Computed values

[PBE+U] ZrSiO4 [F-43m]: electron effective mass = 0.67 electron masses
[PBE] Y2Ga2AlN5 [#107]: calculated smallest direct gap = 0.447 eV
[LDA] Ca2ZrPbO6 [P4/mmm]: formation energy = -2.67 eV per atom
[PBE+D3(BJ)] In4Se3S [#8], (100) in-plane biaxial strain of +3%, no out-of-plane cell relaxation (remark: doubtful): energy relative to the unstrained cell = 12.92 meV/atom
[PET-OMat-S (machine-learned potential)] AgFeO2 [#63], uniaxial strain ε = +3% along [100]: highest zone-centre vibration of the computed cell = 628.5 cm⁻¹, energy relative to the unstrained cell = 5.627 meV/atom, uniaxial stress, positive in tension = 4.541 GPa
[r2SCAN+rVV10] MnCl2 [#12]: magnetic moment = 0.00 μB per atom
[PBE] PdCo3GeSi3 [#146], under biaxial strain of -1% in the (0001) plane: volume = 12.0 Å³ per atom
[WC] ZnO [#216], under biaxial strain of -4.5% in the (110) plane (remark: without LO-TO splitting): highest zone-center phonon = 437 cm⁻¹; vs experiment: ZnO (P63mc): highest zone-centre phonon 552 cm⁻¹ (the silent B1 mode, at 10 K, by inelastic neutron scattering, on a single crystal)
[LDA] MnPS3 [C2/m], -1.5% biaxial strain in the (001) plane: magnetic moment = 0.00 μB per atom
[r2SCAN] RbNb2O5 [#65], under biaxial strain of -0.75% in the (001) plane: longest distance from Nb to its first shell of neighbours = 2.137 Å, strain normal to the (001) plane = 0.151 %
[PET-OMat-S+D3(BJ) (machine-learned potential)] LaScBr4Cl2 [#6], uniaxial strain ε = -0.75% along [001]: volume = 28.8 Å³ per atom
[PBE] Heusler LiIrGa2: density of states within about 0.2 eV of the Fermi level = 0.382 states/eV per atom, mean Fermi velocity = 8.228 10⁵ m/s
[MACE-MPA-0 (machine-learned potential)] InN, (0001) in-plane biaxial strain of +3%, no out-of-plane cell relaxation: lowest optical phonon at the zone centre (negative if imaginary) = 93.48 cm⁻¹
[PBEsol] Sn3Ge3N8 [#6]: shortest distance from Sn to its first shell of neighbours = 1.994 Å, longest distance from Sn to its first shell of neighbours = 2.084 Å
[PBE] Fe3Ni2 [#123], under biaxial strain of -2.4% in the (001) plane: magnetic moment = 1.71 μB per atom; vs experiment: unstrained Fe0.6Ni0.4 (alloy, Fm-3m): saturation moment per atom 1.78 μB (magnetisation)
[r2SCAN] LaB6 [Pm-3m], at 4 GPa: volume = 10.0 Å³ per atom; vs experiment: LaB6 (Pm-3m) at ambient pressure: volume 10.26 Å³/atom (diffraction)
[MACE-MPA-0 (machine-learned potential)] SnGeO4 [#113]: energy relative to the Cmmm order = -7.571 meV/atom
[SevenNet-l3i5 (machine-learned potential)] Li5ClBr4 [#139]: bulk modulus = 28 GPa
[LDA] LiLaSb2O7 [#119], under biaxial strain of -4.5% in the (001) plane: lattice constant a = 3.700 Å, lattice constant c = 20.77 Å, density = 5.856 g/cm³, mean distance to the nearest neighbour = 2.028 Å, shortest distance from La to its first shell of neighbours = 2.585 Å, longest distance from La to its first shell of neighbours = 2.616 Å
[SevenNet-l3i5 (machine-learned potential)] AuInAs2 [P4/mmm]: volume = 21.4 Å³ per atom
[PBE] CdZn3S2Te2 [#115], under biaxial strain of -0.8% in the (001) plane: volume = 25.8 Å³ per atom
[PBE+D3(BJ)] InGaS2 [R3m]: formation energy = -0.64 eV per atom
[r2SCAN] ZrAu [#221]: volume = 19.9 Å³ per atom
[LDA] MgSiN2 [#187]: density of states within about 0.2 eV of the Fermi level = 0.623 states/eV per atom, mean Fermi velocity = 2.087 10⁵ m/s